Calculated properties

When ThOBr [P4/nmm] is calculated with r2SCAN+rVV10, the highest magnetic moment on any atom is 0.24 μ_B, the saturation magnetisation μ_0M_s is 0.14 T, the magnitude of the spin polarisation P at the Fermi energy is 62 % and the E(lowest non-FM order) − E(FM) is 5.3 meV per magnetic atom.
We ran r2SCAN+U on Sr3Co2O7 [I4/mmm] (remark: the magnetic order is undecided) and found that its highest magnetic moment on any atom is 2.49 μ_B, its saturation magnetisation μ_0M_s is 0.47 T, its magnitude of the spin polarisation P at the Fermi energy is 99 % and its E(lowest non-FM order) − E(FM) is 0.0 meV per magnetic atom.
We ran DFT (r2SCAN) on Na2CuFe3O8 [C2/m] (remark: the magnetic order is undecided) and found that its highest magnetic moment on any atom is 3.84 μ_B and its saturation magnetisation μ_0M_s is 0.00 T.
When Sr2Ti2Sb2OF2 [I4/mmm] is calculated with DFT (r2SCAN) (remark: the magnetic order is undecided), the highest magnetic moment on any atom is 0.45 μ_B and the magnitude of the spin polarisation P at the Fermi energy is 26 %.
We ran r2SCAN+rVV10 on KMnO2 [Cmcm] and found that its highest magnetic moment on any atom is 3.05 μ_B, its saturation magnetisation μ_0M_s is 0.00 T and its E(lowest non-FM order) − E(FM) is -96 meV per magnetic atom.
When Ca2CoSiO6 [P21/c] is calculated with r2SCAN+U, the highest magnetic moment on any atom is 1.05 μ_B, the saturation magnetisation μ_0M_s is 0.00 T and the E(lowest non-FM order) − E(FM) is -2 meV per magnetic atom.
When CsCo5S4 [C2/m] is calculated with DFT (r2SCAN), the highest magnetic moment on any atom is 2.08 μ_B, the saturation magnetisation μ_0M_s is 0.22 T, the magnitude of the spin polarisation P at the Fermi energy is 27 % and the E(lowest non-FM order) − E(FM) is -36 meV per magnetic atom.
When NaMn2As2 [P4mm] is calculated with DFT (r2SCAN), the highest magnetic moment on any atom is 3.68 μ_B, the saturation magnetisation μ_0M_s is 0.00 T, the magnitude of the spin polarisation P at the Fermi energy is 0.0 % and the E(lowest non-FM order) − E(FM) is -203 meV per magnetic atom.
We ran DFT-PBEsol on TiCrAs2 [P-6m2] and found that its highest magnetic moment on any atom is 2.24 μ_B, its saturation magnetisation μ_0M_s is 0.00 T, its magnitude of the spin polarisation P at the Fermi energy is 0.0 % and its E(lowest non-FM order) − E(FM) is -20 meV per magnetic atom.
We ran DFT (r2SCAN) on CeNi2Al5 [Immm] and found that its highest magnetic moment on any atom is 0.89 μ_B and its magnitude of the spin polarisation P at the Fermi energy is 19 %.
We ran DFT (r2SCAN) on VNiB3 [Cmcm] and found that its highest magnetic moment on any atom is 0.17 μ_B, its saturation magnetisation μ_0M_s is 0.00 T, its magnitude of the spin polarisation P at the Fermi energy is 0.0 % and its E(lowest non-FM order) − E(FM) is -1 meV per magnetic atom.
We ran DFT (r2SCAN) on NaOsO3 [Fd-3m] and found that its highest magnetic moment on any atom is 1.13 μ_B, its saturation magnetisation μ_0M_s is 0.00 T and its E(lowest non-FM order) − E(FM) is -209 meV per magnetic atom. When NaOsO3 (perovskite, Pnma) is measured, the ordered moment is 1 μB (for Os).
When ScW3OsB5 [Cmcm] is calculated with DFT (r2SCAN), the highest magnetic moment on any atom is 0.23 μ_B, the saturation magnetisation μ_0M_s is 0.04 T, the magnitude of the spin polarisation P at the Fermi energy is 7 % and the E(lowest non-FM order) − E(FM) is 1 meV per magnetic atom.
We ran r2SCAN+U on KFeF5 [P4/mmm] and found that its highest magnetic moment on any atom is 3.26 μ_B, its saturation magnetisation μ_0M_s is 0.00 T and its E(lowest non-FM order) − E(FM) is -101 meV per magnetic atom.
We ran r2SCAN+U on BaFe4O7 [Pmmn] and found that its highest magnetic moment on any atom is 3.75 μ_B, its saturation magnetisation μ_0M_s is 0.00 T and its E(lowest non-FM order) − E(FM) is -226.8 meV per magnetic atom.
When Ag2AlCrO4 [R-3m] is calculated with DFT (r2SCAN), the highest magnetic moment on any atom is 2.37 μ_B, the saturation magnetisation μ_0M_s is 0.00 T and the E(lowest non-FM order) − E(FM) is -33 meV per magnetic atom.